First-principles data

| Formula | Space group | Case | Functional | Atomic volume [Å³/atom] | experimental value |
|---|---|---|---|---|---|
| orthorhombic Fe3NiB4 | Imm2 | ε_[001] = -2%, uniaxial | PBEsol | 7.7 | - |
| orthorhombic TiVSi4 | F222 | under 1.5 GPa | MACE-MPA-0 (machine-learned potential) | 13.1 | - |
| tetragonal LiBeAs | P4/nmm | (110) in-plane biaxial strain of +1.5% | PBEsol+D3(BJ) | 13.8 | unstrained LiBeAs (P4/nmm): volume = 14.57 Å³/atom (diffraction) |
| rhombohedral Ga2AsSb | R3m | - | SevenNet-l3i5 (machine-learned potential) | 26.4 | - |
| SiGe5 | I-4m2 | - | r2SCAN | 22.4 | - |
| hexagonal H4NF | - | - | PBE | 10.3 | volume = 10.17 Å³/atom (diffraction) |
| cubic Ta | Im-3m | - | PBE | 18.2 | volume = 18.06 Å³/atom (diffraction) |
| tetragonal In6AsSb5 | P-4m2 | - | PET-OMat-S (machine-learned potential) | 35.3 | - |
| monoclinic NiPdSi2 | P21/m | - | LDA | 13.0 | - |
| cubic TaRu3 | Pm-3m | - | PBE | 14.8 | - |
| niccolite (NiAs) | - | - | LDA | 13.5 | volume = 14.07 Å³/atom (diffraction) |
| tetragonal RuMg | P4/mmm | - | r2SCAN | 15.2 | - |
| cubic CsTlF3 | Fm-3m | - | LDA | 20.3 | - |
| tetragonal Ba3ZrTi2O9 | P4/mmm | - | rigid-ion Morse (force field) | 13.5 | - |
| tetragonal ScLuAl2O6 | I-42m | - | PBE | 9.8 | - |
| tetragonal TiVO4 | I-4m2 | starting structure Pmn2_1 | MACE-MPA-0 (machine-learned potential) | 11.6 | - |